Task: estimate the DFT-HSE06 result for CsAgTiCl6 [P312].
Answer: calculated band gap 2.52 eV

Q: What does DFT-HSE06 give for Cs2RbCmF6 [Fm-3m]?
A: The calculated band gap is 5.52 eV.

Q: What does DFT-r2SCAN give for Sc4RhPdCu2 [R-3m]?
A: The calculated band gap is 0.00 eV.

Q: What does r2SCAN+U give for MoTiZrO6 [Pc]?
A: The calculated band gap is 1.15 eV.

Q: What does DFT-HSE06 give for CeCd3P3 [P63/mmc]?
A: The calculated band gap is 1.15 eV.
In the lab, it shows a band gap of 0.75 eV (hexagonal ScAl3C3-type, powder, diffuse reflectance).

Q: What does DFT-HSE06 give for CsK2AgCl4 [Cmcm]?
A: The calculated band gap is 4.81 eV.

Q: What does DFT-HSE06 give for TaUBaO6 [P-31c]?
A: The calculated band gap is 3.57 eV.

Task: estimate the DFT-HSE06 result for PdLiNaSe2 [Cmc2_1].
Answer: calculated band gap 1.49 eV